First-principles data

* YScAuGa [P-43m]: vdW-DF-C09 calculated energy gap 0.00 eV
* 2H-SiC [P63mc, no. 186], biaxially strained by +1.6% in the (10-10) plane: LDA calculated energy gap 2.05 eV; vs measured: unstrained SiC (2H, P63mc): band gap 3.2 eV
* WMoO6 [Cmm2], +1% uniaxial strain along [010]: PBEsol calculated energy gap 1.13 eV
* Nb2CN [Pmmn, no. 59], uniaxial ε_[001] = +2%, ε⊥ = 0: PW91 calculated energy gap 0.00 eV
* Ag3Fe [Fm-3m]: AM05 calculated energy gap 0.00 eV
* AgCuBr2 [P-4m2]: HSE06 calculated energy gap 2.19 eV
* ordered RuGe0.5Si0.5 [P21, no. 4], [010] axis strained uniaxially by -0.8%: optB86b-vdW (remark: doubtful: the gap is so narrow that the bands may be crossed or inverted) calculated energy gap 0.13 eV; vs measured: unstrained RuGe0.5Si0.5 (alloy, P213): band gap 0.2 eV (electrical transport)
* WMoS2Te2, free-standing 2D crystal, ε_biax = +4.8% in plane: LDA calculated energy gap 0.57 eV
* WMoSeSTe2 [P3m1, no. 156], [11-20] axis strained uniaxially by +1.6%: GW (G₀W₀@PBE) calculated energy gap 0.84 eV
* ZrSnS3Se [P3m1, no. 156], (0001) plane strained biaxially by +1.5%, remaining dimensions unchanged: r2SCAN+D3(BJ) calculated energy gap 0.94 eV
* 3R-BN: LDA calculated energy gap 3.94 eV; vs measured: optical gap 5.95 eV (3-layer polytype, 8 K, micro-photoluminescence)
* InAlCuO4 [R3m, no. 160]: PBE calculated energy gap 0.00 eV